DFT results

| compound | space group | system | functional | result | lab value |
|---|---|---|---|---|---|
| Ag2GaAlTe4 | I-4 | - | GGA-PBEsol | computed smallest direct gap 0.770 eV | - |
| FeCoNi | P2/m | +0.8% uniaxial strain along [001] | WC | net magnetic moment 1.6 μB per atom | unstrained Fe0.333Co0.333Ni0.333 (alloy, Fm-3m): saturation moment per atom 1.702 μB (5 K, SQUID magnetometry) |
| PtHgSb3 | I4mm | - | LDA (VWN) | density of states within about 0.2 eV of the Fermi level 0.538 states/eV per atom | - |
| TaVMoC2 | R3m | +3% uniaxial strain along [1-100] | r²SCAN | density of states within about 0.2 eV of the Fermi level 0.626 states/eV per atom; energy relative to the unstrained cell 10.70 meV/atom; uniaxial stress, positive in tension 10.13 GPa | - |